Calculated properties

zinc-blende BAs, at 3 GPa by DFT-r2SCAN => V/N 13.4 A^3/atom; vs experiment: BAs (F-43m) at ambient pressure: volume = 13.63 Å³/atom (diffraction)
ZrWAlC (space group P63mc) by WC => V/N 14.8 A^3/atom